When Lu (P63/mmc) (+1% biaxial strain in the (0001) plane) is calculated with optB88-vdW, the average volume per atom is 28.4 A^3/atom. In the lab, unstrained Lu (P63/mmc) shows a volume of 29.69 Å³/atom (diffraction).